{"formula": "InPbCsCl6", "sg": "P312", "case": "+1.5% biaxial strain in the (0001) plane, other dimensions held", "xc": "hybrid DFT (HSE06)", "computed smallest direct gap [eV]": 4.894, "energy relative to the unstrained cell [meV/atom]": 1.813, "mean in-plane stress, positive in tension [GPa]": 0.572}
{"formula": "InLuSr2Te4", "sg": "P2/m", "case": "on the lattice of Sr2LaInTe4", "xc": "hybrid DFT (HSE06)", "computed smallest direct gap [eV]": 1.215}
{"formula": "wurtz-stannite GaCd2AgS4", "case": "-3.6% uniaxial strain along [001]", "xc": "hybrid DFT (HSE06)", "computed smallest direct gap [eV]": 2.352, "measured": "unstrained GaCd2AgS4 (Pmn21): band gap = 2.28 eV (single crystal, 297 K, optical absorption edge)"}
{"formula": "PbTlI2Br", "sg": "Pmmm", "case": "at 0.5 GPa", "xc": "HSE06@PBE", "computed smallest direct gap [eV]": 1.893}
{"formula": "Mg2AlTaO6", "sg": "R3", "case": "on the lattice of Mg2ScTaO6", "xc": "hybrid DFT (HSE06)", "computed smallest direct gap [eV]": 6.135}
{"formula": "Al4InAs4Sb", "sg": "R3m", "case": "+1% biaxial strain in the (0001) plane", "xc": "hybrid DFT (HSE06)", "computed smallest direct gap [eV]": 1.278, "hole mass (harmonic mean over directions) [m_e]": 0.258, "energy relative to the unstrained cell [meV/atom]": 2.230, "mean in-plane stress, positive in tension [GPa]": 1.425}
{"formula": "Ti2P2O9", "sg": "P21/c", "case": "-0.8% uniaxial strain along [010]", "xc": "hybrid DFT (HSE06)", "computed smallest direct gap [eV]": 4.835}
{"formula": "CuAu-ordered CuInS2", "sg": "P-4m2", "xc": "evGW0@r2SCAN", "computed smallest direct gap [eV]": 0.547, "median energy of the optical transitions [eV]": 4.922, "measured": "CuInS2 (I-42d): band gap = 1.55 eV (bulk)"}
{"formula": "Ti5Al15La3O37", "sg": "Cc", "xc": "SCAN+rVV10", "computed smallest direct gap [eV]": 1.877}
{"formula": "SeOI2", "sg": "Pmmn", "xc": "HSEsol", "computed smallest direct gap [eV]": 1.917}
{"formula": "AlLuB2O6", "sg": "R-3", "xc": "DFT (r2SCAN)", "computed smallest direct gap [eV]": 6.517}
{"formula": "Zn8SeTe7", "sg": "Pmm2", "case": "+1.2% shear strain between [100] and [001]", "xc": "TPSSh", "computed smallest direct gap [eV]": 1.773, "median energy of the optical transitions [eV]": 5.233}
{"formula": "Pb6S5Se", "sg": "C2/m", "case": "-1.6% uniaxial strain along [100]", "xc": "hybrid DFT (HSE06)", "computed smallest direct gap [eV]": 0.847, "energy relative to the unstrained cell [meV/atom]": 1.478, "uniaxial stress, positive in tension [GPa]": -1.046}
{"formula": "C7H5Br2NO2", "sg": "P-1", "case": "-1% uniaxial strain along [010]", "xc": "HSE06+D3(BJ)", "computed smallest direct gap [eV]": 3.765, "hole mass (harmonic mean over directions) [m_e]": 2.552}
{"formula": "N2SeS2O2", "sg": "C2/c", "xc": "HSE06+D3(BJ)", "computed smallest direct gap [eV]": 2.425}
{"formula": "SiH3Cl", "sg": "Cmc21", "xc": "DD-RSH-CAM", "computed smallest direct gap [eV]": 9.460}
{"formula": "InSiTe3", "sg": "C2/m", "xc": "PBE0", "computed smallest direct gap [eV]": 1.840}
{"formula": "InAl5P2As4", "sg": "P3m1", "xc": "evGW@r2SCAN", "computed smallest direct gap [eV]": 2.215}
{"formula": "BaPbIn4O8", "sg": "Pm", "xc": "LAK", "computed smallest direct gap [eV]": 2.663}
{"formula": "Cd3MgS4", "sg": "R-3m", "xc": "hybrid DFT (HSE06)", "computed smallest direct gap [eV]": 1.814}
{"formula": "Zn4PbS3Se2", "sg": "R3m", "xc": "DFT (r2SCAN)", "computed smallest direct gap [eV]": 1.481}
{"formula": "carbon diselenide", "sg": "Cmce", "case": "at 1 GPa", "xc": "HSEsol", "computed smallest direct gap [eV]": 2.740}
{"formula": "arsenic(V) chloride", "sg": "C2/m", "xc": "GW (G₀W₀@r2SCAN)", "computed smallest direct gap [eV]": 3.110}
{"formula": "BiInCs2Br6", "sg": "Fm-3m", "case": "+2% biaxial strain in the (001) plane, other dimensions held", "xc": "hybrid DFT (HSE06)", "computed smallest direct gap [eV]": 1.625, "hole mass (harmonic mean over directions) [m_e]": 0.138, "energy relative to the unstrained cell [meV/atom]": 3.654, "mean in-plane stress, positive in tension [GPa]": 0.643}